wurtzite ZnO (P6₃mc), interstitial F (Fᵢ), -1 charge state, 1 × 10²⁰ defects per cm³, excluding phonon scattering by free carriers by HSE06 (partly with r²SCAN force constants) + T-matrix and Boltzmann transport (remark: the same calculation in r2SCAN missed its lab check on dopants that give free carriers; the defect's scattering is probably a little low; the longest shear waves are probably too slow) -> mean phonon-defect scattering rate (0.5 THz) 0.028 ns⁻¹, mean phonon-defect scattering rate (1 THz) 0.41 ns⁻¹
Al (Fm-3m), free-standing 1.2 nm thick (100) film, 6 atomic layers by PBEsol on rescaled r²SCAN geometries (remark: this method missed its lab check on elements' work functions) -> work function 4.29 eV
CuBr₂ (C2/m) by rev-vdW-DF2 (remark: has imaginary modes; open d shells are described poorly without a U) -> volume 25.4 Å³/atom [experimental value: volume 25.58 Å³/atom (293 K, diffraction)]
clean RuAl(110), Cl atom (in Cl4Ta; bonded to Ta, and to Ru of the surface) of reacted TaCl5 (split into Cl4Ta (on Al and Ru) and Cl (on Al and Ru)), adsorbed at an areal density of 1.00/nm² by PBEsol ΔSCF on r²SCAN+rVV10 geometries (remark: its lab check passed, but had no case like this; other products may be lower) -> core-level Cl 2p3/2 binding energy (from the Fermi level, calibrated to one measured line) 198.89 eV
a-InGaZnO (In:Ga:Zn = 1:1:2), O atom (neighbours In at 2.13 Å (which has 5 O), In at 2.21 Å (5 O), In at 2.23 Å (6 O), In at 2.27 Å (6 O); 2.52 Å from the defect) at interstitial H (charge -1; as H on metal; nearest metals Zn at 1.5 Å, In at 2.0 Å, In at 3.3 Å, Zn at 3.6 Å and In at 3.7 Å) by LAK ΔSCF on r²SCAN geometries (remark: not checked against measurements; a learned potential made the glass; usually not the lowest form at this charge; includes a lasting rearrangement of the glass; without the cell's charged background, about 0.2 eV higher per unit of positive charge) -> core-level O 1s binding-energy shift (relative to its element's mean in the defect-free film) -0.81 eV
H_i in a-InGaZnO₄, charge state -1, H forms a hydroxyl on an O with one Zn (2.10 Å) and two In neighbours (2.12, 2.25 Å), nearest other O 1.8 Å from H by r2SCAN meta-GGA (remark: a learned potential made the glass; this method's wavenumbers just missed their lab check) -> harmonic O-H stretch wavenumber 3453 cm-1, O-H bond length 0.975 Å, Bader charge of H 0.59 e
substitutional N at the O site in a-InGaZnO with In:Ga:Zn = 2:1:3, O site, d(O–Zn) = 1.94, 1.97 Å and d(O–In) = 2.12, 2.27 Å in the defect-free cell, EF = E_CBM, chemical potentials from ½N₂ and ½O₂ by DD-PBE0 (remark: a learned potential made the glass; not checked against measurements, and a related check on crystals missed; a single hole may be bound too weakly; one site in one model) -> formation energy (charge 0) 4.88 eV
gaseous PdOBr, name: bromooxopalladium by ωB97M-V//ωB97X-D3(BJ) -> change in the anion's energy on relaxing from the neutral's geometry -0.07 eV
isolated neutral Y–Tl atom pair, lowest state found, referenced to the free atoms by scalar-relativistic r²SCAN (remark: not checked against measurements; lacks spin-orbit coupling, which matters here) -> interaction energy (1.1 Å apart) 180.1 eV, interaction energy (1.2 Å apart) 119.7 eV, interaction energy (1.3 Å apart) 80.92 eV, interaction energy (1.4 Å apart) 55.36 eV, interaction energy (1.5 Å apart) 38.12 eV, interaction energy (1.6 Å apart) 26.29 eV
gas-phase ion-pair formation e⁻ + SiI(OMe)2 → SiI(OMe)⁻ + OCH3⁺ (rearranged) + e⁻ by CCSD(T)//ωB97X-D3(BJ) (remark: not checked against measurements) -> thermochemical threshold energy at 0 K 9.28 eV
a free-standing (111) film of 5 cation layers cut from polar orthorhombic (Pca21) Hf0.5Zr0.5O2, polar axis c, Hf and Zr in alternate planes, with 3 NH3 taken up on each face per 45 Å² cell by PBEsol on r²SCAN+rVV10 geometries (remark: not checked against measurements) -> energy of the crystal that it was cut from relative to the bulk monoclinic (P21/c) phase 55.2 meV per cation
O vacancy near the amorphous SiO₂/amorphous InGaZnO₄ interface (model 2), 0.5 Å into the amorphous SiO2 from interface 2, total charge +2, reaction: H in the O vacancy + H on a nearby anion → the vacancy + H2 by r2SCAN meta-GGA (remark: one path at one site in one model; the reactants have a lower arrangement; only H's modes are counted; not checked against measurements) -> zero-point correction to the forward barrier (with hydrogen) -0.120 eV, zero-point correction to the forward barrier (with deuterium) -0.085 eV, zero-point correction to the reverse barrier (with hydrogen) 0.035 eV, zero-point correction to the reverse barrier (with deuterium) 0.025 eV, zero-point correction to the reaction energy (with hydrogen) -0.155 eV, zero-point correction to the reaction energy (with deuterium) -0.109 eV
MoONCl3 adsorbed on Mo/N-terminated β-Mo2N(001) by rev-vdW-DF2 (remark: some starts fell apart, so it may be short-lived) -> shortest bond from adsorbate Mo to surface Mo 2.81 Å, shortest bond from adsorbate Cl to surface Mo 2.46 Å, shortest bond from adsorbate N to surface Mo 2.02 Å, shortest bond from adsorbate O to surface Mo 1.99 Å, longest Mo-Cl bond length within the adsorbate 2.53 Å, Mo-N bond length within the adsorbate 1.98 Å
one hydrogen atom introduced into the amorphous W₂N structure, one cell, most stable site, distances to neighboring W atoms 1.94, 1.96 and 1.98 Å, without ZPE correction by PBEsol on rescaled r²SCAN geometries (remark: not checked against measurements; a learned potential made the glass) -> solution energy at the most stable site (per atom, from H2 gas) -0.51 eV
WHF₅/W(110) by rev-vdW-DF2 (remark: some starts fell apart, so it may be short-lived) -> shortest bond from adsorbate W to surface W 2.76 Å, shortest bond from adsorbate F to surface W 2.18 Å, shortest bond from adsorbate H to surface W 1.90 Å, longest W-F bond length within the adsorbate 2.01 Å, W-H bond length within the adsorbate 1.84 Å
aqueous reaction SiF₃-NH₂ + HF + H₃O⁺ (Si–N cleavage, silicon nitride cluster model), reactants plus 3 explicit H2O, preformed etchant complex conc. 1 M, associative mechanism, alt. to lowest path found by DLPNO-CCSD(T)/CBS//B3LYP-D4 plus ωB97M-V/SMD solvation (remark: this method missed its lab check; ωB97M-V's Si-N barriers are far below those from measured etch rates) -> Gibbs energy barrier at 25 °C (largest rise from the reactants or any minimum reached first) 64.7 kJ/mol